Task: estimate the EAM (force field) result for Pd7Au2 (P-31m).
Answer: polycrystalline shear modulus in the Voigt-Reuss-Hill approximation 41.32 GPa, VRH-averaged elastic modulus E 115.3 GPa, elastic stiffness coefficient c11 250.0 GPa, elastic stiffness coefficient c12 154.4 GPa, elastic stiffness coefficient c13 142.9 GPa and elastic stiffness coefficient c33 265.5 GPa

In experiments on unstrained Cu3PSe4 (Pmn21), the volume is 20.39 Å³/atom (diffraction).
Task: estimate the DFT (PBEsol) result for Cu3PSe4 (Pmn21) (-1% biaxial strain in the (001) plane).
Answer: volume per atom 20 Å³/atom

Task: estimate the PBEsol+DMFT result for MnTiF6 (P-1) (-2% biaxial strain in the (010) plane).
Answer: largest lasting magnetic moment of any d shell in the paramagnetic regime 4.891 Bohr magnetons and maximum instantaneous local moment of a d shell 4.902 Bohr magnetons

Q: What does DFT (PBEsol) give for Sr2S3 (P-1)?
A: The ΔH_f is -1.7 eV per atom.